First-principles data

HfCdN$_{2}$ in #166, same cell size and shape as MgHfN$_{2}$ / hybrid DFT (HSE06) (remark: without LO-TO splitting) / highest Γ-point phonon frequency 708 cm⁻¹
AlCa$_{3}$N$_{3}$ in #123, ε_[001] = -1%, uniaxial / DFT (r2SCAN) (remark: without LO-TO splitting) / highest Γ-point phonon frequency 989 cm⁻¹
PbO in #62, ε$_{biax}$ = -2% in the (100) plane / r2SCAN+rVV10 (remark: without LO-TO splitting) / highest Γ-point phonon frequency 530 cm⁻¹
SiC in #58 / DFT (PBEsol) (remark: without LO-TO splitting) / highest Γ-point phonon frequency 944 cm⁻¹; vs observed: SiC (3C (zinc blende), F-43m): highest zone-centre phonon 797.5 cm⁻¹ (292 K, FTIR reflectance)
Ta$_{2}$TiSiC$_{4}$ in #156 / HSEsol (remark: doubtful; without LO-TO splitting) / highest Γ-point phonon frequency 747 cm⁻¹
LuCaSeS in #160 / HSE12s (remark: without LO-TO splitting) / highest Γ-point phonon frequency 282 cm⁻¹
As$_{2}$Se$_{3}$ in #164, P = 4 GPa / r2SCAN+D3(BJ) (remark: without LO-TO splitting) / highest Γ-point phonon frequency 273 cm⁻¹
Br in #166 / r2SCAN+D3(BJ) (remark: without LO-TO splitting) / highest Γ-point phonon frequency 294 cm⁻¹; vs observed: Br (Cmce): highest zone-centre phonon 301 cm⁻¹ (Raman spectroscopy)
CdSe in #136, under +3.6% shear between [110] and [001] / bond-order (force field) (remark: without LO-TO splitting) / highest Γ-point phonon frequency 242 cm⁻¹
Ag$_{2}$AuPd$_{5}$ in #10 / DFT (PBEsol) (remark: without LO-TO splitting) / highest Γ-point phonon frequency 217 cm⁻¹
Sn$_{2}$HgBeAs$_{4}$ in #82 / DFT (r2SCAN) (remark: without LO-TO splitting) / highest Γ-point phonon frequency 471 cm⁻¹
GaZnSr in #194 / DFT (PBEsol) (remark: without LO-TO splitting) / highest Γ-point phonon frequency 175 cm⁻¹
NiMnTiHf in #99, same cell size and shape as HfTiMnRh / DFT (r2SCAN) (remark: without LO-TO splitting) / highest Γ-point phonon frequency 294 cm⁻¹
V4CrMo3 in Fmmm / HISS (remark: without LO-TO splitting) / highest Γ-point phonon frequency 347 cm⁻¹
Au3VS2Te2 in Cmm2 / PET-MAD-S 1.6 (machine-learned potential) (remark: without LO-TO splitting) / highest Γ-point phonon frequency 364 cm⁻¹
Al5P4As in Imm2, at 8 GPa / DFT (r2SCAN) (remark: without LO-TO splitting) / highest Γ-point phonon frequency 495 cm⁻¹